DFT results

Formula & Space group & Case & Theory & Remark & Result & measured \\
\hline
BaSnS3 & Pm-3m & at 12 GPa & r²SCAN & - & density of states within about 0.2 eV of the Fermi level 0.294 states/eV per atom; shear modulus (Hill average) 52.46 GPa; Young's modulus (Hill average) 136.5 GPa; elastic constant C11 217.9 GPa; elastic constant C12 62.25 GPa; elastic constant C44 40.09 GPa & - \\
Cu1 Nd2 O4 & I4/mmm, No. 139 & at 3 GPa & r²SCAN & - & density of states within about 0.2 eV of the Fermi level 0.449 states/eV per atom; spin polarisation near the Fermi level 82.84 %; largest spin moment on one atom 2.580 μB & Cu1 Nd2 O4 (I4/mmm): ordered moment 1.3 μB (for Nd, roughly, at 0.4 K, by neutron scattering, on a single crystal) \\
Hf5 In3 & Cmmm, No. 65 & - & LDA & - & density of states within about 0.2 eV of the Fermi level 0.701 states/eV per atom & - \\
B2 TiAu & Pm-3m & at 2.5 GPa & LDA (VWN) & - & density of states within about 0.2 eV of the Fermi level 1.798 states/eV per atom; mean Fermi velocity 2.562 10⁵ m/s; largest spin moment on one atom 0.050 μB & TiAu (orthorhombic Pmma) at ambient pressure: ordered moment 0.15 μB (for Ti, neutron diffraction) \\
CoPdSi2 & Pmc21 & - & r²SCAN & - & density of states within about 0.2 eV of the Fermi level 0.269 states/eV per atom & - \\
Ga3 N1 P1 Sb1 & P3m1, No. 156 & - & PBEsol & doubtful & density of states within about 0.2 eV of the Fermi level 0.178 states/eV per atom & - \\
Cu4 Hf1 Zn1 & F4̄3m, No. 216 & -1% uniaxial strain along [110] & PBEsol & - & density of states within about 0.2 eV of the Fermi level 0.195 states/eV per atom; energy relative to the unstrained cell 0.862 meV/atom; uniaxial stress, positive in tension -2.023 GPa & - \\
Rh1 V1 & P4/mmm, No. 123 & at 9 GPa & rMS-RPBEl & - & density of states within about 0.2 eV of the Fermi level 1.012 states/eV per atom; mean Fermi velocity 4.617 10⁵ m/s & - \\